Calculated properties

We ran PBE on the (010) face of ordered In0.2Al0.8P0.6As0.4 in Cm, No. 8 (8.0 Å slab) and found that its E_vac − E_VBM is 5.49 eV. When an isolated sheet of HfSe2 in P63/mmc, No. 194 (1L nanosheet) is calculated with LDA, the E_vac − E_VBM is 6.52 eV. We ran r²SCAN on the (110) surface of MgZnO2 in P4/mmm (8.6 Å film) and found that its E_vac − E_VBM is 4.77 eV. When an isolated sheet of 1T-SnSe2 in P-3m1, No. 164 (thickness of 2 layers) is calculated with LDA, the E_vac − E_VBM is 6.14 eV. We ran revPBE+D3(BJ) on an isolated sheet of ordered InSe0.5S0.5 in P3m1, No. 156 (thickness of 4 layers) (remark: doubtful) and found that its E_vac − E_VBM is 5.20 eV. When the (11-20) face of w-AlN (9.3 Å slab) is calculated with LDA, the E_vac − E_VBM is 6.08 eV. In experiments on AlN (P63mc), the ionisation energy is 9.5 eV (air-exposed epitaxial film, unchanged after sputter and anneal, synchrotron ARUPS). When the (100) face of stishovite (SiO2) (10.5 Å slab) is calculated with RPBE+D3, the E_vac − E_VBM is 8.49 eV. As measured, SiO2 (amorphous) has an ionisation energy of 9.4 eV. When an isolated sheet of ordered W0.5Mo0.5O3 in Pmc21, No. 26 (thickness of 2 layers) is calculated with r2SCAN+rVV10 (remark: doubtful), the E_vac − E_VBM is 9.17 eV. When a thin (0001)-oriented layer of Si3N4 (t ≈ 7 Å, outermost N atoms replaced with Sb) is calculated with LDA, the E_vac − E_VBM is 5.50 eV. When the (11-20) face of PtK2C2 in P-3m1, No. 164 (7.6 Å slab) is calculated with r²SCAN, the E_vac − E_VBM is 2.62 eV. When the (11-20) face of YLaO3 in P3m1, No. 156 (5.7 Å slab) is calculated with PBE, the E_vac − E_VBM is 3.84 eV. When an isolated sheet of BiSbTe3 in R3m, No. 160 (thickness of 2 layers) is calculated with PBEsol+D3(BJ), the E_vac − E_VBM is 4.73 eV. When a (100) film of ZrO2 (about 8 Å thick) is calculated with PBE0@PBE, the E_vac − E_VBM is 8.96 eV. When the (11-20) face of ordered Ga0.5Al0.5N in P3m1, No. 156 (9.4 Å slab) is calculated with PBEsol, the E_vac − E_VBM is 5.87 eV. When an isolated sheet of α-GeSe (1L nanosheet) is calculated with r²SCAN, the E_vac − E_VBM is 4.59 eV. When GeSe (orthorhombic (GeS-type, Pnma)) is measured, the ionisation energy is 5.47 eV (photoemission). When the (110) face of ordered Sn0.5Ge0.25Si0.25 in C2/m, No. 12 (H-terminated 6.1 Å slab) is calculated with r²SCAN, the E_vac − E_VBM is 5.30 eV.